DFT results

## Y₃Fe₃Sc₂O₁₂ in Ia3̄d, No. 230
r2SCAN+U results
shear modulus: 73 GPa
Young's modulus: 190 GPa

## MgRh₂Ga (110) surface in Fm3̄m, No. 225
r2SCAN results
work function: 4.37 eV

## Li₃Mg₂Cr₃Si₄O₁₆ in C2/m, No. 12, neutral point defect V_{O}, oxygen chemical potential at its upper limit
r2SCAN+U results
formation energy: 5.59 eV

## InS (indium(II) sulfide) in Pnnm, No. 58
HSE06 results
theoretical band gap: 2.53 eV
lab value: band gap 1.9 eV (single crystal, 300 K, optical measurements)